At the PET-OMat-S (machine-learned potential) level, Fe3GaBi [R-3m] (remark: without LO-TO splitting) shows a top zone-centre optical mode of 237 cm-1.
At the PET-MAD-S 1.6 (machine-learned potential) level, TiNbCN [No. 123] (remark: without LO-TO splitting) shows a top zone-centre optical mode of 541 cm-1.
According to PBE+D3(BJ), 2H-WSe2 (+1.6% uniaxial strain along [1-100], other dimensions held) (remark: without LO-TO splitting) has a top zone-centre optical mode of 305 cm-1. In the lab, unstrained WSe2 (P63/mmc) shows a highest zone-centre phonon of 310 cm⁻¹ (resonant Raman scattering).
According to r²SCAN+rVV10, wurtzite AlAs [No. 186] (remark: without LO-TO splitting) has a top zone-centre optical mode of 366 cm-1. Measurements on AlAs (zinc blende, F-43m) find a highest zone-centre phonon of 363 cm⁻¹ (Raman).